First-principles data

Crystal  Space group  measured  Method  ΔHf [eV/atom]
Pd₃Sn₂Sb  Cmcm  -  r2SCAN  -0.5
BaAu₂O₄  I4₁/a  -  r²SCAN+U  -1.3
Y₄GeSi₃  Pmm2  -  r2SCAN  -0.9
FeCo₇  Fm3̄m  -  revTPSS  0.0
Ca₃Zr₂O₇  I4/mmm  -  r2SCAN  -3.4
Nb₂MoOs  F4̄3m  -  r2SCAN  -0.2
SrZn2Sb2  P-3m1  -  PBEsol  -0.5
LiSbO₃ (lithium antimonate)  Pnna  -  r2SCAN  -1.9
Sr2ScGaO5  Ima2  -  r²SCAN+rVV10  -3.1
PtAsP  P2₁3  -  r²SCAN+rVV10  -0.7
AgMg₂F₅  Cmcm  -  r2SCAN  -3.1
Cu₅Ag₄  I4/mmm  -  r2SCAN  0.0
SrPtSi  P-6m2  -  r2SCAN  -1.0
V₃Al₂O  P4₁32  -  PBEsol  -0.8
Sc2GeTe4  R-3m  -  r²SCAN+rVV10  -1.0
YThAs₂  R3̄m  -  r²SCAN+rVV10  -1.7
ZnNb₃Se₆  P6₃22  -  r2SCAN  -1.0
FeCoAl  P3m1  -  r2SCAN  -0.3
LiBaP  P6₃/mmc  -  HSE06  -1.1
LaAlGe (lanthanum aluminum germanide)  I4₁md  -  r2SCAN  -0.8
LiLa₂NbO₆  P2₁/c  -  HSE06  -3.2
Nb₃Au₂  I4/mmm  -  r2SCAN  -0.2
SrBi2Te4  R-3m  -  r²SCAN+rVV10  -0.7
hexagonal Al₄SiC₄  -  -  r2SCAN  -0.2
Nd₃AuO  Cmcm  -  r2SCAN  -1.6
Sr₃ZnNb₂O₉ (strontium zinc niobate)  P3̄m1  -  r2SCAN  -3.0
C₆O₂F₄ (fluoranil)  P2₁/c  -  r²SCAN+D4  -0.8
SiNCl  Pca21  -  HSE06  -1.3
Li3La5Ti6Nb2O26  P2  -  r²SCANh  -3.4
Ca₂Nb₂O₇ (calcium pyroniobate)  P3̄1m  Ca2Nb2O7 (P21): formation enthalpy = -3346 kJ/mol (298.15 K)  r2SCAN  -3.1
MgZrAl₂  P4/mmm  -  r2SCAN  -0.4
cubic boron arsenide  F4̄3m  -  r²SCAN+U+rVV10  -0.1